Computed values

Task: estimate the PBE result for trilithium niobate [Pmn2_1, orthorhombic].
Answer: atomic volume 11.6 Å³ per atom
When Li3NbO4 (C2/m) is measured, the volume is 9.39 Å³/atom (20 K, diffraction).

Task: estimate the r²SCAN result for K2BeFeO4 [I-4, tetragonal].
Answer: atomic volume 13.1 Å³ per atom

Task: estimate the r²SCAN+rVV10 result for RbKBr [P-3m1].
Answer: atomic volume 52.6 Å³ per atom

Q: What does r²SCAN+D4 give for Hg3O2F2 [P-1]?
A: The calculated direct gap Eg^dir is 1.53 eV.

Q: What does r²SCAN give for Ba2LaPuO6 [Fm-3m, cubic]?
A: The site magnetic moment (max.) is 2.79 μ_B, the μ_0M_s is 0.00 T and the magnetic energy difference ΔE = E_other − EFM (lowest-energy other order) is -2 meV per magnetic atom.

Task: estimate the HSE06, on r²SCAN's cells result for Cu2MgAl2Te5 [C2, monoclinic].
Answer: pressure coefficient of the HSE06 band gap 95.3 meV per GPa

Q: What does HSE06 give for Lu2ThS4 [P2/m, monoclinic]?
A: The atomic volume is 23.8 Å³ per atom.

Task: estimate the r²SCAN result for Sr2RuTaO6 [C2/m].
Answer: site magnetic moment (max.) 0.61 μ_B, μ_0M_s 0.09 T, absolute value of the spin polarization at EF 100 % and magnetic energy difference ΔE = E_other − EFM (lowest-energy other order) 40 meV per magnetic atom

Task: estimate the r²SCAN result for rosiaite-type calcium metaantimonate.
Answer: shear modulus μ 57 GPa and elastic modulus 147 GPa

Task: estimate the r²SCAN result for MnFeO3 [C2/m].
Answer: formation enthalpy -1.85 eV atom⁻¹

Task: estimate the PBE+U result for Ba2CrRuO6 [P6_3mc, hexagonal].
Answer: density 6.34 g/cm3

Task: estimate the r²SCAN+rVV10 result for BaPbAu2Se4 [I222, orthorhombic].
Answer: bulk modulus 30 GPa

Q: What does HSE06+D3 give for Cs2TlCuF6 [Fm-3m]?
A: The calculated direct gap Eg^dir is 2.04 eV and the density is 5.84 g/cm3.

Q: What does r²SCAN give for Na2AgBiO4 [P2/c]?
A: The density is 6.57 g/cm3, the energy above the lowest-energy combination of other phases is -8 meV/atom and the energy of cohesion is 3.54 eV atom⁻¹.

Q: What does r²SCAN give for Sr3Fe2O8 [R-3m, rhombohedral]?
A: The total magnetic moment per atom is 0.00 Bohr magnetons per atom.

Task: estimate the PBE result for RbPt2Se3 [R-3m, rhombohedral].
Answer: formation enthalpy -0.60 eV atom⁻¹